Simulation summary

[DFT-r2SCAN] WMo6Re2C9 in #187: V/N = 10.2 A^3/atom
[DFT-r2SCAN] In3N in P3m1: V/N = 21.1 A^3/atom
[DFT-r2SCAN] In2Al in #147: V/N = 23.0 A^3/atom
[r²SCAN+rVV10] Zn3O2(CO3) in #5, ISPIN = 1: V/N = 10.4 A^3/atom
[r²SCAN+rVV10] Rb2(NH2)Cl in #11: V/N = 21.3 A^3/atom
[r²SCAN+rVV10] Sn4O(PO4)2 in I-42m: V/N = 16.9 A^3/atom
[r²SCAN+rVV10] Y2VTe5 in Pbcm: V/N = 28.9 A^3/atom
[r²SCAN+rVV10] Mn2VS4 in Pnma: V/N = 19.3 A^3/atom
[DFT-r2SCAN] ZnWSiN4 in Pna21: V/N = 12.9 A^3/atom
[DFT-r2SCAN] Mn3B4 in #71: V/N = 8.1 A^3/atom [experiment: volume 8.24 Å³/atom (diffraction)]
[DFT-r2SCAN] CaIrO3F in #201: V/N = 11.8 A^3/atom
[DFT-r2SCAN] BaCo2NbN3 in #139: V/N = 14.0 A^3/atom